DFT results

Task: estimate the PBE result for Ga2CO [R3m].
Answer: density of states N(E) averaged over approximately EF ± 0.2 eV 0.129 states/eV per atom

Q: What does PBE give for Ta4WC5 [I4/m] (+4.5% uniaxial strain along [001], other dimensions held)?
A: The density of states N(E) averaged over approximately EF ± 0.2 eV is 0.376 states/eV per atom and the axial stress under uniaxial loading (tensile positive) is 24.14 GPa.

Q: What does PET-MAD-S 1.6 (machine-learned potential) give for Al1 In2 N1 Sb2 [C2/m, no. 12]?
A: The E_f is 0.11 eV per atom.

Task: estimate the PBE result for Au2 Pb1 Se4 Zr1 [Imm2, no. 44].
Answer: lattice parameter a 5.271 Å, lattice constant b 5.668 Å, c-axis lattice parameter 14.52 Å, density 7.719 g/cm³ and mean nearest-neighbor separation 2.670 Å

Q: What does r²SCAN give for Al2 Ca1 Hf1 O6 [I-42m, no. 121]?
A: The directional harmonic mean hole mass ⟨1/mh*⟩⁻¹ is 1.028 m_e.

Q: What does RPBE give for Ge2HfTiO6 [Pmm2] (remark: doubtful)?
A: The directional harmonic mean hole mass ⟨1/mh*⟩⁻¹ is 0.690 m_e.

Task: estimate the LDA result for lead zirconate titanate 50/50 [P4/mmm, no. 123] (remark: doubtful).
Answer: CBM effective mass 0.72 m_e

Task: estimate the PBEsol result for Bi2 Cd1 Hf1 [R-3m, no. 166].
Answer: atomic volume 27.0 A^3/atom

Q: What does r²SCAN give for Hf1 S5 Se5 Zr4 [P3m1, no. 156]?
A: The CBM effective mass is 0.57 m_e.

Q: What does PET-OMAD-S (machine-learned potential) give for Sn2GeSi [R3m] (at 1 GPa)?
A: The frequency of the lowest Γ-point optical mode (negative values denote imaginary frequencies) is 38.57 cm^-1.

Q: What does PET-OMat-S (machine-learned potential) give for Co1 Cu1 Mn2 Sb2 [R3m, no. 160]?
A: The bulk modulus B0 is 94 GPa.

Task: estimate the PBE result for B2 C2 Cd3 Sn3 [P-6m2, no. 187].
Answer: E_f 0.92 eV per atom

Q: What does r²SCAN give for Pt1 Se4 Ti1 [C2/m, no. 12] (remark: doubtful)?
A: The density of states N(E) averaged over approximately EF ± 0.2 eV is 0.178 states/eV per atom.

Task: estimate the LAK result for L12 SnNi3 [Pm-3m, no. 221] (remark: doubtful: it includes the strain energy of another functional's geometry).
Answer: E_f -0.01 eV per atom
When SnNi3 (P63/mmc) is measured, the formation enthalpy is -93.8 kJ/mol.

Q: What does CHGNet 0.3.0 (machine-learned potential) give for BeNi [Pm-3m] (remark: without LO-TO splitting)?
A: The ω_max(Γ) is 262 cm^-1.

Task: estimate the PBEsol+U result for Al1 F5 Ni1 [C2/m, no. 12] (biaxially strained by +1.6% in the (001) plane, cell otherwise fixed).
Answer: max. atomic spin moment ms 1.815 μ_B, strain energy 5.217 meV atom⁻¹ and mean in-plane stress (negative in compression) 4.356 GPa

Task: estimate the LDA result for AgCu2Sn [P-6m2].
Answer: density of states N(E) averaged over approximately EF ± 0.2 eV 0.351 states/eV per atom and Fermi velocity averaged over the Fermi surface 8.731 10⁵ m/s

Task: estimate the r²SCAN result for HfVSi2 [R-3m] (on the lattice of HfTaSi2).
Answer: density of states N(E) averaged over approximately EF ± 0.2 eV 0.702 states/eV per atom and Fermi velocity averaged over the Fermi surface 3.081 10⁵ m/s

Task: estimate the revTPSS result for O6 Re1 W1 [P4/mmm, no. 123] (pressurized to 9 GPa).
Answer: theoretical band gap 0.00 eV

Task: estimate the rev-vdW-DF2 result for Ta2NbN3 [R32].
Answer: E_f -1.32 eV per atom

Task: estimate the LDA result for plumbous bromide [Cmce, no. 64] (biaxially strained by -0.5% in the (001) plane).
Answer: theoretical minimum direct band gap 2.297 eV
As measured, unstrained PbBr2 (Pnma) has an optical gap of 3.97 eV (8 K, polarized reflectance).

Q: What does PBEsol give for Be12 V1 [I4/mmm, no. 139] (biaxially strained by +1% in the (001) plane, cell otherwise fixed)?
A: The density of states N(E) averaged over approximately EF ± 0.4 eV is 0.234 states/eV per atom, the spin polarisation near the Fermi level is 0.56 %, the max. atomic spin moment ms is 0.368 μ_B, the strain energy is 1.615 meV atom⁻¹ and the mean in-plane stress (negative in compression) is 3.442 GPa.

Task: estimate the PBE+U result for Bi12 Eu1 Pd4 [Im-3, no. 204].
Answer: net magnetization 0.42 μ_B/atom

Task: estimate the PET-MAD-S 1.6 (machine-learned potential) result for Co2 Ge4 Ni1 Pd1 [Pm, no. 6] (biaxially strained by +0.75% in the (001) plane).
Answer: atomic volume 13.9 A^3/atom

Task: estimate the WC result for lanthanum hexaboride [Pm-3m, no. 221] (pressurized to 8 GPa).
Answer: density of states N(E) averaged over approximately EF ± 0.2 eV 0.122 states/eV per atom

Q: What does PBE give for Li1 Na1 O6 Ta2 [R3, no. 146] (biaxially strained by -3% in the (10-10) plane)?
A: The theoretical band gap is 3.35 eV.

Q: What does PET-MAD-S 1.6 (machine-learned potential) give for ScInN2 [C2/m] (remark: without LO-TO splitting)?
A: The ω_max(Γ) is 612 cm^-1.

Task: estimate the HSE06@PBE result for Hf5 S6 Se4 [P3m1, no. 156].
Answer: theoretical minimum direct band gap 1.900 eV

Q: What does r²SCAN give for LiNbMoO6 [R3]?
A: The theoretical minimum direct band gap is 2.951 eV.

Task: estimate the MACE-MPA-0 (machine-learned potential) result for Ge1 Ni4 Si3 [R3, no. 146] (biaxially strained by -1.5% in the (0001) plane).
Answer: atomic volume 11.5 A^3/atom

Q: What does PBEsol give for Cd1 Na1 Sb1 [Pnma, no. 62] (biaxially strained by +0.8% in the (001) plane)?
A: The atomic volume is 26.6 A^3/atom.

Task: estimate the PBEsol result for Ge2 Se1 Te1 [R-3m, no. 166] (pressurized to 1.5 GPa).
Answer: atomic volume 22.9 A^3/atom